Computed values

L12 TiPd3 in Pm-3m, -0.75% biaxial strain in the (111) plane; HISS; V/N 14.5 A^3/atom; vs expt.: unstrained TiPd3 (Pm-3m): volume = 13.94 Å³/atom (diffraction)
ZnO; r2SCAN meta-GGA; V/N 11.8 A^3/atom; vs expt.: volume = 11.80 Å³/atom (diffraction)
chalcopyrite CdGeAs2 in I-42d; HISS; V/N 24.8 A^3/atom
B6P2AsSb3 in P3m1; r2SCAN+rVV10; V/N 15.1 A^3/atom
Ba2MgIn3 in Cm; r2SCAN+D3(BJ)-ATM; V/N 32.5 A^3/atom
BaZrO3 in I4/mcm; r2SCAN meta-GGA (remark: doubtful); V/N 14.9 A^3/atom; vs expt.: BaZrO3 (Pm-3m): volume = 14.73 Å³/atom (diffraction)
Ag2CdGeTe4 in I-42m; HSE06 hybrid DFT; V/N 32.4 A^3/atom
Ca2ScAg3 in P4/mmm; r2SCAN meta-GGA; V/N 23.1 A^3/atom